{"compound": "Au-Ga compound AuGa", "space_group": "I41/amd", "method": "r²SCAN-L", "volume [Å^3/atom]": 17.7, "observed": "AuGa (Pnma): volume = 17.14 Å³/atom (diffraction)"}
{"compound": "niobium tungsten titanium carbide (NbWTiC3)", "space_group": "Cm", "method": "DFT (r2SCAN)", "volume [Å^3/atom]": 11.0}
{"compound": "magnesium acetylide", "space_group": "P42/mnm", "method": "optB88-vdW", "volume [Å^3/atom]": 13.0}
{"compound": "silicon-III", "system": "(110) plane strained biaxially by +1%", "method": "PET-OMat-S (machine-learned potential)", "volume [Å^3/atom]": 18.7, "observed": "unstrained Si (Ia-3): volume = 18.26 Å³/atom (diffraction)"}
{"compound": "ordered In0.4Al0.6As0.2Sb0.8", "space_group": "R3m", "method": "HISS", "volume [Å^3/atom]": 29.8}
{"compound": "francium potassium fluoride (FrKF2)", "space_group": "R-3m", "method": "DFT (r2SCAN)", "volume [Å^3/atom]": 23.7}
{"compound": "lutetium oxysulfide", "space_group": "P63/mmc", "method": "PET-OMat-S+D3(BJ) (machine-learned potential)", "volume [Å^3/atom]": 15.0}
{"compound": "Sn-Cu compound SnCu", "space_group": "R-3m", "method": "DFT (LDA)", "volume [Å^3/atom]": 17.5, "observed": "SnCu (P63/mmc): volume = 19.33 Å³/atom (diffraction)"}
{"compound": "Co-In compound CoIn2", "space_group": "I4/mcm", "method": "optB88-vdW", "volume [Å^3/atom]": 19.3, "observed": "CoIn2 (Fddd): volume = 18.46 Å³/atom (diffraction)"}
{"compound": "ordered Hf0.5Ti0.5N", "space_group": "Pmmn", "method": "hybrid DFT (HSE06)", "volume [Å^3/atom]": 10.5}
{"compound": "scheelite-type lanthanum arsenate", "method": "WC", "volume [Å^3/atom]": 13.3}
{"compound": "Mg-Y-Au-Ga compound MgYAuGa", "space_group": "F-43m", "method": "PET-MAD-S 1.6 (machine-learned potential)", "volume [Å^3/atom]": 20.5}
{"compound": "calcium fluoroberyllate", "space_group": "I41/a", "method": "DFT (r2SCAN)", "volume [Å^3/atom]": 10.8}
{"compound": "K3Ga3SeS2Te3", "space_group": "P1", "method": "DFT (LDA)", "volume [Å^3/atom]": 26.7}
{"compound": "Na4H2O2BrCl", "space_group": "Pm", "system": "-3% uniaxial strain along [010]", "method": "DFT (LDA)", "volume [Å^3/atom]": 14.4}
{"compound": "ordered CdSi0.5Ge0.5N2", "space_group": "I-4", "method": "DFT (LDA)", "volume [Å^3/atom]": 12.1}
{"compound": "In-Sn compound InSn", "space_group": "P-1", "method": "mBEEF", "volume [Å^3/atom]": 26.4}
{"compound": "ordered Mg0.5Hg0.5S", "space_group": "R-3m", "method": "N12", "volume [Å^3/atom]": 23.6}
{"compound": "lanthanum nickel platinum silicide (La4Ni3PtSi4)", "space_group": "C2", "method": "DFT (r2SCAN)", "volume [Å^3/atom]": 20.9}
{"compound": "Y4PNS2", "space_group": "P2/m", "method": "HISS", "volume [Å^3/atom]": 19.7}
{"compound": "ordered Li3Sb0.5As0.5", "space_group": "P4/mmm", "system": "superlattice with 1/1 periodicity", "method": "WC", "volume [Å^3/atom]": 15.9}
{"compound": "scandium indium yttrium nitride (ScIn2YN4)", "space_group": "R3m", "method": "DFT (LDA)", "volume [Å^3/atom]": 12.4}
{"compound": "ordered Mg1.75Zn0.25Ge", "space_group": "P-43m", "method": "hybrid DFT (HSE06)", "volume [Å^3/atom]": 21.2}
{"compound": "magnesium mercury nitride (Mg2HgN2)", "space_group": "I4/mmm", "method": "r²SCAN-L", "volume [Å^3/atom]": 12.9}
{"compound": "TiFeCoAl", "space_group": "F-43m", "method": "vdW-DF2", "volume [Å^3/atom]": 12.8}
{"compound": "calcium lanthanum selenide (CaLaSe2)", "space_group": "R-3m", "method": "DFT (PBEsol)", "volume [Å^3/atom]": 26.2}
{"compound": "Mo2CP", "space_group": "P63/mmc", "method": "LAK", "volume [Å^3/atom]": 13.0}
{"compound": "tetragonal TiSnO3", "space_group": "P4mm", "method": "vdW-DF2", "volume [Å^3/atom]": 14.8}
{"compound": "WPt3Zn2", "space_group": "P4/mmm", "method": "PET-OMat-S (machine-learned potential)", "volume [Å^3/atom]": 15.0}
{"compound": "half-Heusler titanium cobalt antimonide", "system": "(001) plane strained biaxially by +2.4%", "method": "PET-OMAD-S (machine-learned potential)", "volume [Å^3/atom]": 16.9}
{"compound": "strontium palladium gold silicide (SrPdAuSi2)", "space_group": "I-4m2", "method": "hybrid DFT (HSE06)", "volume [Å^3/atom]": 19.1}
{"compound": "ordered BaTe0.25Se0.75", "space_group": "R-3m", "method": "DFT (r2SCAN)", "volume [Å^3/atom]": 38.4}